Simulation summary

crystal & space group & system & method & calculated band gap [eV] & observed \\
\hline
HgF2 & Fm-3m, no. 225 & under uniaxial strain of -2.4% in the [111] direction, other dimensions fixed & HSE06@PBE & 2.88 & - \\
Cu & Fm-3m, no. 225 & +0.8% equibiaxial strain in (001) & RPBE & 0.00 & unstrained Cu (Fm-3m): band gap 0 eV (a metal, no gap) \\